{"compound": "InP", "space_group": "P63/mmc", "method": "PET-OMAD-S (machine-learned potential)", "atomic volume [Å³/atom]": 21, "measured": "InP (F-43m): volume = 25.03 Å³/atom (diffraction)"}